Computed values

Nb5Ge3 (P63/mcm), neutral O interstitial, 32-atom cell, Ge-rich
functional: LAK
remark: doubtful: it includes the strain energy of another functional's geometry
E_f: -3.88 eV

Rh4NiSi2 (R-3m, #166)
functional: r²SCAN
remark: doubtful: a missing or small moment may come from starting with too little spin, or none
density of states within about 0.2 eV of the Fermi energy: 0.721 states/eV per atom

CaPd4Au8 (C2/m, #12), neutral native Au interstitial (Au_i), supercell size: 26 atoms, reference: pure elements
functional: r2SCAN+SOC
remark: doubtful: it includes the strain energy of another functional's geometry
E_f: 1.21 eV

FePt3Ni3 (R3m, #160)
functional: GGA-PBEsol
magnetic moment per atom: 0.78 Bohr magnetons per atom

La4ZnCdAs8 (I-42m)
functional: r2SCAN-L
remark: doubtful: it includes the strain energy of another functional's geometry
ΔH_mix relative to La2ZnAs4 (P-4m2) and La2CdAs4 (P-4m2): 9.692 meV per atom

RhNbO4 (P2/c, #13), (010)-oriented surface, 17.1 Å thick film
functional: HSE
γ_surf: 1.48 J/m^2

beta1-Cu3Al (Fm-3m)
functional: SCAN
density of states within about 0.4 eV of the Fermi energy: 0.254 states/eV per atom

RhNi4Cu4 (I4/mmm)
functional: HSE
theoretical E_gap: 0.00 eV

Ga3PAsSb (P-4m2), neutral P-on-As antisite, 24-atom cell
functional: HSE
theoretical max. energy gap near E_F: 1.031 eV
theoretical E_gap (HOMO-LUMO): 1.031 eV

Cd2SnGeP3As (P1, #1)
functional: GGA-PBEsol
directionally averaged hole effective mass (harmonic mean): 0.086 m0
arithmetic mean of the Voigt and Reuss shear moduli: 31.25 GPa
VRH-averaged elastic modulus E: 80.94 GPa
maximum zone-centre vibrational frequency of the computational cell: 354.8 cm-1
ΔH_mix relative to Cd2Ge2P3As (C2) and Cd2Sn2P3As (C2): 3.263 meV per atom
VRH Poisson's ratio: 0.295

CrRh4, (110) film, about 13 Å thick ({210} on the underlying cubic axes), with Co for the outermost Rh
functional: GGA-PBEsol
average nearest-neighbour interatomic distance: 2.514 angstrom
vertical distance between the top and bottom atoms: 11.13 angstrom
nearest-neighbour distance from a substitution site to the rest of the slab: 2.397 angstrom

YZnGe (P63/mmc, #194)
functional: MVS
density of states within about 0.4 eV of the Fermi energy: 0.183 states/eV per atom

Fe2Rh3Cu (P-3m1, #164)
functional: MACE-MPA-0 (machine-learned potential)
lowest zone-center optical phonon frequency (negative if imaginary): 72.18 cm-1

SnS (P4/nmm, #129), (001)-oriented surface, 23.0 Å thick film
functional: HISS+SOC
theoretical minimum vertical band gap: 1.187 eV
measured: bulk SnS (alpha-SnS, orthorhombic Pnma): smallest direct gap 1.39 eV (single crystal, 27 K, spectroscopic ellipsometry)

Hg3Zn2Se2Te3 (Cm, #8), neutral Te vacancy defect (Vac_Te) (site 3 of 3), supercell size: 30 atoms, reference: pure elements
functional: HSE
remark: doubtful: it includes the strain energy of another functional's geometry
E_f: 1.56 eV

CaZr5N6 (C2/m)
functional: DFT-LDA
remark: doubtful: it includes the strain energy of another functional's geometry
ΔE_f: -2.34 eV atom⁻¹